With revTPSS, we obtain for KTO in Pm-3m a cell parameter a of 4.003 angstrom. As measured, KTaO3 (Pm-3m) has a = 3.984 Å (X-ray powder diffraction).

Calculations on Na<sub>2</sub>CdGe<sub>2</sub>S<sub>6</sub> in Cc with r²SCAN+D4 yield a cell parameter a of 7.263 angstrom, a lattice constant b of 12.633 angstrom, a unit-cell edge length c of 11.588 angstrom and an angle between the a and c axes of 98.64 °.

With optB88-vdW, we obtain for rock-salt silver(I) fluoride a cell parameter a of 4.967 angstrom. In the lab, AgF (Fm-3m) shows a = 4.93 Å (NaCl type).

With SCAN, we obtain for monoclinic Cu2GeS3 in Cc a cell parameter a of 6.414 angstrom, a lattice constant b of 11.183 angstrom, a unit-cell edge length c of 6.444 angstrom and an angle between the a and c axes of 109.11 °. In the lab, it shows a = 6.439, b = 11.316, c = 6.416 Å (powder XRD, on the paper's own axes).